{"compound": "Rb2Te", "space_group": "P63/mmc", "system": "at 3 GPa", "method": "vdW-DF-cx", "calculated band-gap energy [eV]": 2.01, "measured": "Rb2Te (phase not stated) at ambient pressure: band gap = 3.3 eV"}
{"compound": "NaLuS2", "space_group": "R-3m", "system": "+2.4% shear strain between [1-100] and [11-20]", "method": "PBEsol+D3", "wavenumber of the lowest-lying optical phonon at the Brillouin zone centre (negative if imaginary) [cm⁻¹]": 140.1}
{"compound": "T1-phase sodium niobate", "method": "DFT (PBE)", "remark": "doubtful", "harmonic mean of the directional hole effective masses [m₀]": 1.801}
{"compound": "Hf2WRuN4", "space_group": "Pmmm", "method": "DFT (PBE)", "density of states N(E) averaged over approximately E_F ± 0.2 eV [states/eV per atom]": 0.545}
{"compound": "TiPN3", "space_group": "Amm2", "method": "DFT (PBEsol)", "bulk modulus B [GPa]": 184}
{"compound": "InGaO3", "space_group": "R-3", "system": "at 4 GPa", "method": "DFT (PBEsol)", "atomic volume [A^3/atom]": 11.0, "measured": "InGaO3 (P63/mmc) at ambient pressure: volume = 11.42 Å³/atom (diffraction)"}
{"compound": "GaAlBi2", "space_group": "P-4m2", "system": "cell parameters taken from GaAlSb2", "method": "optB88-vdW", "remark": "doubtful", "arithmetic mean of the Voigt and Reuss shear moduli [GPa]": 17.46, "modulus of elasticity (Hill average) [GPa]": 47.62, "single-crystal elastic constant C11 [GPa]": 83.45, "single-crystal elastic constant C12 [GPa]": 41.54, "single-crystal elastic constant C13 [GPa]": 49.14, "single-crystal elastic constant C33 [GPa]": 75.54}
{"compound": "KLaTi2O6", "space_group": "Amm2", "system": "shear strain of +1.12% between the [100] and [001] directions", "method": "DFT (PBE)", "remark": "doubtful", "harmonic mean of the directional hole effective masses [m₀]": 1.287}